Benchmark for PdBi (Cmc21)

### Band gap
| source | value | notes |
|---|---|---|
| PBE | 0.00 eV | calculated |
| PBEsol | 0.00 eV | calculated |
| revPBE | 0.00 eV | calculated |
| SCAN | 0.00 eV | calculated |
| RPBE | 0.00 eV | calculated |
| PW91 | 0.00 eV | calculated |
| optB88-vdW | 0.00 eV | calculated |
| r2SCAN | 0.00 eV | calculated |
| LAK | 0.00 eV | calculated |
| WC | 0.00 eV | calculated |
| lab | 0 eV | orthorhombic, a metal, no gap |

### Volume
| source | value | notes |
|---|---|---|
| r2SCAN | 21.45 Å³/atom | calculated |
| PET-OMAD-S (machine-learned potential) | 20.85 Å³/atom | calculated |
| PBE | 21.98 Å³/atom | calculated |
| PBEsol | 20.88 Å³/atom | calculated |
| SevenNet-0 (machine-learned potential) | 22.02 Å³/atom | calculated |
| SevenNet-l3i5 (machine-learned potential) | 22 Å³/atom | calculated |
| PET-MAD-S 1.6 (machine-learned potential) | 21.5 Å³/atom | calculated |
| MACE-MPA-0 (machine-learned potential) | 21.91 Å³/atom | calculated |
| lab | 20.90 Å³/atom | diffraction |